Simulation summary

r2SCAN+D4 run on ordered Cd0.75Mg0.25Se (space group R3m, No. 160) (remark: doubtful: it includes the strain energy of another functional's geometry) finished: energy of formation = -0.9 eV/atom
DFT-PBEsol run on Y10CP (space group R-3m), 1 + 1 superlattice finished: volume = 28 Å³/atom
r2SCAN-L run on B2VW (space group Imm2, No. 44) finished: density of states within about 0.4 eV of the Fermi level = 0.492 states/eV per atom
DFT (r2SCAN) run on beta-elemental tin (space group I4_1/amd, No. 141) (remark: doubtful: the k-mesh, or the interpolation on it, may be too coarse) finished: lattice constant a = 5.875 Å, lattice constant c = 3.195 Å; vs experiment: a = 5.832, c = 3.182 Å (tetragonal, powder, 298 K, X-ray diffraction)
DFT (r2SCAN) run on Al2LaO6Sc (space group P4/mmm, No. 123), (2,2) superlattice finished: energy of formation = -3.4 eV/atom
PET-OMat-S (machine-learned potential) run on Ti2Fe2Ir2AlGa (space group P-4m2), 1 + 1 superlattice finished: bulk modulus = 200 GPa
DFT (LDA) run on MnRh2V (space group P4/mmm, No. 123), (1,1) superlattice (remark: not the ground state) finished: net moment = 0.7 μB/atom
PET-OMat-S (machine-learned potential) run on Bi2Fe2NSr2 (space group C2/m, No. 12) (remark: not the ground state) finished: energy of formation = -0.4 eV/atom
mBEEF run on C3N6ScY (space group Cm, No. 8), (1,1) superlattice finished: onset of strong absorption (10 per μm) = 3.640 eV, reflectance at 589 nm = 15.93 %, refractive index at 589 nm = 2.328, extinction coefficient at 589 nm = 0.000, refractive index at 193 nm = 1.911, extinction coefficient at 193 nm = 1.013
DFT-PBEsol run on CoFeGeRu (space group R-3m, No. 166), (2,2) superlattice finished: net moment = 1.2 μB/atom; vs experiment: CoFeGeRu (F-43m): saturation moment per atom = 1.25 μB (5 K, isothermal magnetisation)
DD-r2SCANH run on Ba2BiH2Mg2Sb (space group P2_1/m, No. 11), (2,2) superlattice finished: calculated band gap = 1.6 eV
hybrid DFT (HSE06) run on AuSn (space group P6/mmm, No. 191), (1,1) superlattice finished: calculated band gap = 0.0 eV; vs experiment: AuSn (B8_1, P63/mmc): band gap = 0 eV (a metal, no gap)
DFT-PBEsol run on AgFePd2 (space group P4/mmm, No. 123) finished: volume = 14 Å³/atom
HSE12s run on Hf3PdPtZr3 (space group R-3, No. 148), (2,2) superlattice finished: volume = 20 Å³/atom
DSH run on GdInO3 (space group P-3m1), 2 + 2 superlattice finished: net moment = 1.4 μB/atom
DFT (r2SCAN) run on LaNbVSi2C (space group P4/mmm), 2 + 2 superlattice finished: density = 5.829 g/cm³, mean distance to the nearest neighbour = 2.330 Å, lattice constant a = 4.203 Å, lattice constant c = 22.64 Å, mean distance from V to its 2 nearest neighbours = 2.102 Å, mean distance from Nb to its 2 nearest neighbours = 2.107 Å